vdW-DF-cx gives AlB2N3 (Fmm2, #42) (remark: doubtful) a hole eff. mass (directional harmonic avg.) of 1.054 m_0.
MACE-MPA-0 (machine-learned potential) gives CuCrTiSe4 (Ima2, #46) (remark: doubtful) a lowest zone-centre optic mode frequency (negative when imaginary) of 39.33 cm⁻¹.
PBE+D3 gives magnesium germanium nitride (P3m1, #156) (-1.6% [0001] uniaxial strain) a volume per atom of 12 Å³ per atom.
r2SCAN predicts that Cs4CdAsP (R3m, #160) has a density ρ of 3.777 g/cm³, a ⟨dNN⟩ of 3.132 Å, an a-axis length of 6.300 Å, a c lattice constant of 28.78 Å and a Cs-site bond distance averaged over the first neighbor shell of 4.024 Å.
PET-MAD-S 1.6 (machine-learned potential) gives wurtzite ZnS (P63mc) an elastic constant C44 of 27.85 GPa, an isotropic Poisson ratio (VRH) of 0.309, a longitudinal sound velocity vl (polycrystalline) of 5.384 km/s, a S-wave velocity of the polycrystalline material of 2.833 km/s and a θD^el of 349.7 K. In experiments on ZnS (P63mc), the C44 is 28.6 GPa and the Poisson's ratio is 0.31 (single crystal). In experiments on ZnS (F-43m), the transverse speed of sound is 2.776 km/s (295 K, Voigt-Reuss-Hill average of measured elastic constants). In experiments on ZnS (cubic, F-43m), the Debye temperature is 315 K (300 K). In experiments on ZnS (sphalerite, F-43m), the longitudinal speed of sound is 5.38 km/s (isotropic polycrystalline average).
PBEsol predicts that 2H-barium manganese trioxide (P63/mmc, #194) (remark: not the ground state) has an a-axis length of 5.671 Å, a c lattice constant of 4.853 Å, a density ρ of 5.904 g/cm³, a ⟨dNN⟩ of 2.089 Å, a shortest bond length from Ba to its first coordination sphere of 2.841 Å and a distance from Ba to its farthest first-shell neighbor of 3.027 Å. Measurements on it find a = 5.7, c = 4.8 Å (BaNiO3 type, low-temperature form). Measurements on BaMnO3 (β, hexagonal, P63/mmc) find a density of 6.11 g/cm³ (X-ray density).
PBEsol gives Ba2YGaS5 (Cmc21, #36) ((010) plane strained biaxially by -1.5%) a volume per atom of 25 Å³ per atom.
PBEsol gives Ruddlesden–Popper Li2La2Ti3O10 (at 12 GPa) a hole eff. mass (directional harmonic avg.) of 1.259 m_0.
PBEsol predicts that a 2D sheet of molybdenum(IV) selenide (remark: doubtful) has an electron band mass of 0.54 m_0.
SevenNet-l3i5 (machine-learned potential) gives HfWMo2N4 (P2/m, #10) ((100) plane strained biaxially by +0.5%) a strain energy per atom of 0.881 meV per atom and a direction-averaged in-plane stress σip (positive for tension) of 2.691 GPa.
PBEsol predicts that aluminium antimonide (R-3m, #166) has a calculated E_gap of 0.0 eV. In the lab, AlSb (phase not stated) shows a band gap of 1.6 eV (indirect, conduction minimum at X).
SevenNet-0 (machine-learned potential) gives Sc6InN7 (R-3m, #166) ((0001) plane strained biaxially by -1%) a volume per atom of 12 Å³ per atom.
GFN1-xTB (tight binding) gives HfTi3O8 (Cmmm) (remark: doubtful) an electron band mass of 1.40 m_0.
SevenNet-0 (machine-learned potential) gives MgZnAsF (P3m1, #156) (at 6 GPa) a lowest zone-centre optic mode frequency (negative when imaginary) of -76.75 cm⁻¹.
PBE predicts that ScAlN2 (P3m1, #156) (at 6 GPa) has a ΔV/V of -3.557 %.
PBEsol predicts that Pt6STe5 (Cm, #8) has a volume per atom of 22 Å³ per atom.